At the DFT-PBEsol level, Pd6MnTa (space group P4/mmm) (at 5 GPa) shows a net magnetic moment of 0.56 μB per atom.
At the AM05 level, Ni3Ga (space group I4/mmm) (+1.5% uniaxial strain along [110]) shows a mean Fermi velocity of 1.866 10⁵ m/s.
According to optB88-vdW, Ti2CoAu (space group P4/mmm) has a net magnetic moment of 0.20 μB per atom.
According to PET-MAD-S 1.6+D3(BJ) (machine-learned potential), ordered Mg0.5Zn0.5Se (space group P-6m2) (+2% uniaxial strain along [0001]) has an energy relative to the unstrained cell of 1.716 meV/atom and a uniaxial stress, positive in tension of 1.131 GPa.
According to DFT-r2SCAN, AlGaInAs3 (space group I4mm) has a volume of 21.6 Å³ per atom.
In experiments on Co2Nb (Fd-3m), the Young's modulus is 290 GPa (nanoindentation). At the HSE12 level, cubic Laves phase Co2Nb shows a density of states within about 0.2 eV of the Fermi level of 0.654 states/eV per atom, a shear modulus (Hill average) of 97.37 GPa, a Young's modulus (Hill average) of 258.4 GPa, an elastic constant C11 of 392.5 GPa, an elastic constant C12 of 177.2 GPa and an elastic constant C44 of 91.08 GPa.
According to DFT-HSE06, Hf2FeIn (space group P4/mmm) (remark: without LO-TO splitting) has a highest zone-center phonon frequency of 219 cm⁻¹.
According to r2SCAN+rVV10, CrInCs2I6 (space group Fm-3m) (remark: not the ground state) has a largest spin moment on one atom of 3.251 μB.